Calculated properties

Compound  Space group  Case  Theory  Volume [Å^3/atom]  experimental value
cubic palladium chloride (PdCl2)  Pa-3  -  PET-OMAD-S (machine-learned potential)  18  PdCl2 (Pnnm): volume 23.33 Å³/atom (diffraction)
In2GaAl2N5  I-4m2  -  PBEsol  12  -
Si5C3  P-4m2  at 3 GPa  r2SCAN  12  -
C22H32Te4  P-1  -  rVV10  10  -